BeCl3Cs (Cmc21, no. 36) by DFT-PBEsol => cell volume per atom 29.0 A^3/atom
NaLiZrSe3 (C2/m), -1.6% biaxial strain in the (001) plane by DFT-PBEsol => cell volume per atom 21.3 A^3/atom
Zn3GaN4 (P-43m) by DFT-r2SCAN => cell volume per atom 11.6 A^3/atom
Cu2TiZn (F-43m, no. 216) by LAK => cell volume per atom 13.7 A^3/atom
BeCd2SeTe3Zn (Amm2, no. 38) by DFT-PBEsol => cell volume per atom 27.8 A^3/atom
CdTe, +0.8% strain applied along the [110] axis by DFT-HSE06 => cell volume per atom 35.4 A^3/atom; vs expt.: unstrained CdTe (F-43m): volume = 34.01 Å³/atom (diffraction)
zinc-blende AlAs (F-43m) by PBEsol+D4 => cell volume per atom 22.5 A^3/atom; vs expt.: volume = 22.67 Å³/atom (diffraction)
HfN2Zn (P3m1, no. 156), +1.5% strain applied along the [0001] axis by PET-MAD-S 1.6 (machine-learned potential) => cell volume per atom 12.0 A^3/atom
Mg3Zr2 (R-3m, no. 166) by DFT (LDA) => cell volume per atom 21.8 A^3/atom
BaPtO3 (Cmcm) by DFT-r2SCAN => cell volume per atom 13.7 A^3/atom
CdMg2O8Pt2Zn (Imm2, no. 44), -1% strain applied along the [010] axis by MACE-MPA-0+D3(BJ) (machine-learned potential) => cell volume per atom 11.7 A^3/atom
Rb2NaLiS2 (P-4m2) by DFT-r2SCAN => cell volume per atom 25.9 A^3/atom
Ba5Mg (P-62m, no. 189) by DFT-r2SCAN => cell volume per atom 54.8 A^3/atom
Pd4S5Se3 (P3m1, no. 156) by r2SCAN+D3(BJ) => cell volume per atom 18.2 A^3/atom
HgB2C8N8 (P-3m1), +1.5% biaxial strain in the (0001) plane by rVV10 => cell volume per atom 17.0 A^3/atom
Sn2ZrS3Te3 (P3m1) by optB86b-vdW => cell volume per atom 27.0 A^3/atom